Simulation summary

We ran r²SCAN on LiY$_{2}$Pt$_{2}$Pb$_{2}$ [P-4m2] and found that its V/N is 22.1 Å^3/atom.
Measurements on CeRhAs (Pnma) find a volume of 19.92 Å³/atom (diffraction). When CeRhAs [Pnma] is calculated with GGA-PBE, the V/N is 20.3 Å^3/atom.
When SrSiF6 [R-3] is calculated with r²SCAN, the V/N is 11.6 Å^3/atom.
We ran r2SCAN+rVV10 on barium hexafluoroarsenate (Ba(AsF$_{6}$)$_{2}$) [P-4m2] and found that its V/N is 15.8 Å^3/atom.
We ran GGA-PBEsol on NaZr2S4 [R-3m] and found that its V/N is 20.5 Å^3/atom.
We ran r2SCAN+rVV10 on CsAgZnS$_{2}$ [Cmme] and found that its V/N is 25.7 Å^3/atom.
When Cr$_{2}$VS$_{4}$ [C2/m] is calculated with r2SCAN+rVV10, the V/N is 16.5 Å^3/atom.
When LuFe$_{2}$Si$_{2}$ [I4/mmm] is calculated with GGA-PBE, the V/N is 14.5 Å^3/atom.
When LiV$_{4}$O$_{8}$ [C2/m] is calculated with r2SCAN+U, the V/N is 10.8 Å^3/atom.
We ran r2SCAN+rVV10 on CuMo2Cl7 [P-1] and found that its V/N is 21.6 Å^3/atom.
In the lab, RbI (Fm-3m) shows a volume of 49.47 Å³/atom (diffraction). When RbI [I4/mcm] is calculated with rev-vdW-DF2, the V/N is 69.4 Å^3/atom.
When Tb$_{4}$Co$_{7}$Ge$_{6}$ [Im-3m] is calculated with GGA-PBE, the V/N is 15.9 Å^3/atom.
When LuB2C2 (P4/mbm) is measured, the volume is 9.76 Å³/atom (diffraction). We ran r²SCAN on LuB$_{2}$C$_{2}$ [I4/mcm] and found that its V/N is 9.7 Å^3/atom.
We ran r2SCAN+rVV10 on Cs$_{10}$Fe$_{2}$O$_{3}$Te$_{5}$ [P-3m1] and found that its V/N is 43.9 Å^3/atom.
Experiment gives SbBr3 (Pnma) a volume of 34.31 Å³/atom (diffraction). When SbBr3 [Pnma] is calculated with r2SCAN+rVV10, the V/N is 33.2 Å^3/atom.
We ran r²SCAN on Gd2CuP2 [P63/mmc] and found that its V/N is 20.0 Å^3/atom.
We ran r²SCAN on Ba$_{2}$PuPoO$_{6}$ [C2/m] and found that its V/N is 16.9 Å^3/atom.
We ran GGA-PBE on Mn$_{6}$Ir$_{2}$N [P4/mmm] and found that its V/N is 11.9 Å^3/atom.
Measurements on KFeO2 (Pbca) find a volume of 15.55 Å³/atom (diffraction). We ran r²SCAN on potassium ferrite (KFeO$_{2}$) [Pna2$_{1}$] and found that its V/N is 15.9 Å^3/atom.
In experiments on KSnSb (P63mc), the volume is 35.89 Å³/atom (diffraction). We ran rev-vdW-DF2 on KSnSb [P6$_{3}$mc] and found that its V/N is 36.5 Å^3/atom.
When Lu$_{2}$BeO$_{4}$ [P2$_{1}$/m] is calculated with r²SCAN, the V/N is 12.3 Å^3/atom.
When Li2Fe3NbO8 [Cc] is calculated with r2SCAN+U, the V/N is 10.6 Å^3/atom.
When niobium diiodide (NbI$_{2}$) [I4/mmm] is calculated with r2SCAN+rVV10, the V/N is 41.6 Å^3/atom.
Experimentally, KSCN (Pbcm) has a volume of 20.93 Å³/atom (diffraction). When orthorhombic potassium sulfocyanate is calculated with r²SCAN, the V/N is 21.0 Å^3/atom.